Formula; Symmetry; Method; Mean atomic volume [Å³ per atom]; experimental value
orthorhombic PtZn3; Pmmn, No. 59; MACE-MPA-0 (machine-learned potential); 14.4; -
orthorhombic scandium orthovanadate; Cmcm, No. 63; DFT-PBEsol; 13.0; ScVO4 (I41/amd): volume = 11.79 Å³/atom (296 K, diffraction)
InCuSnS3; Ama2; DFT-PBEsol; 19.8; -
orthorhombic Y5ScGa2O2; Amm2, No. 38; DFT-r2SCAN; 20.4; -